Simulation summary

Compound, Symmetry, System, Theory, Remark, Net magnetic moment [μB per atom], lab value
VSe2, "P-3m1, No. 164", "two-dimensional crystal, 2-layer", r²SCAN, -, 0.34, -
GaV4S8(001) slab, "F-43m, No. 216", film thickness 4.8 Å, PBEsol, -, 0.23, -
Co5Ru(001) slab, "P2/m, No. 10", film thickness 18.6 Å, PBE, -, 1.51, -
Cu2SeSO8, "Amm2, No. 38", -, PBE, -, 0.17, -
PtNi2, P-3m1, -, PBE, -, 0.57, -
rocksalt NiO, -, -, PBE, not the ground state, 0.75, -
MnRbTe2(100) slab, "I-4m2, No. 119", film thickness 8.6 Å, AM05, -, 1.00, -
MnCoPdNi, Pmm2, "(110) surface, 8.6 Å film", PBE, -, 1.64, -
Ni2Pt2CoMn3, "C2/m, No. 12", -, revPBE, -, 1.66, -
ordered Hf0.5Ti0.5VO4, "Cm, No. 8", -, PBE, -, 0.17, -
NiFe, -, "(110) film, about 10 Å thick", PBEsol, -, 1.68, -
Fe2Co3, I4/mmm, "(001) surface, 7.1 Å film", PW91, -, 2.15, -
Ni2Fe3, -, "film, in (110) orientation,, slab thickness ca. 8 Å, Miller indices {321} in the underlying cubic lattice, Ru substitution at the outermost Fe positions", LDA, -, 1.34, -
CrMn2O6, Cmce, "sheet, 2 layers", PBE+D3(BJ), -, 0.89, -
MnP2SnS6, -, two-dimensional crystal, r²SCAN, -, 0.50, -
TiAlO3, R3c, -, AM05, -, 0.20, -
CrSe(11-20) slab, "P6_3/mmc, No. 194", film thickness 7.4 Å, PBEsol, not the ground state, 1.70, -
Ni5Pd(100) slab, "C2/m, No. 12", film thickness 7.5 Å, PBEsol, -, 0.64, -
antiperovskite InCo3N, -, -, PBEsol, -, 0.52, -
MnFeNi2, Pmmm, "(110) surface, 6.3 Å film", PBE, -, 1.99, -
Ni2Mo2Fe, "C2/m, No. 12", -, LAK, not the ground state, 0.55, -
NiFe2Ru(110) slab, "P4/mmm, No. 123", film thickness 8.4 Å, PW91, "doubtful: the cells may differ in a second way, such as a distortion that only some of them made, so their differences needn't come from the stated change", 1.22, -
hexagonal Gd2O3, P-3m1, "(0001) surface, 17.5 Å film", r2SCAN+rVV10, -, 2.80, -
GaFe3Mn3As, "P-4m2, No. 115", -, PBEsol, -, 1.50, -
Co2NiAl, I4/mmm, "(100) surface, 5.3 Å film", PBEsol, -, 0.77, -
Heusler MnRh2Ge, Fm-3m, "(110) surface, 8.5 Å film", PBE, -, 1.07, -
CoAl, -, "(001) film, about 12 Å thick (on the ordered crystal's own axes), with Si for the outermost Al", PBEsol, -, 0.12, -
ZnMn, "Pm-3m, No. 221", -, PBEsol, -, 1.39, -
FeCl2, "P4_2/mnm, No. 136", -, PW91, not the ground state, 1.33, "FeCl2 (R-3m): saturation moment per atom = 1.467 μB (single crystal, in a saturating field, 4.2 K, saturation magnetisation above the metamagnetic transition)"
Ni2Pd, "P-3m1, No. 164", -, r²SCAN, -, 0.62, -
D022 Al3V(100) slab, -, film thickness 7.5 Å, r²SCAN, -, 0.21, -
NiFe2, "P-3m1, No. 164", -, PBEsol, -, 1.93, -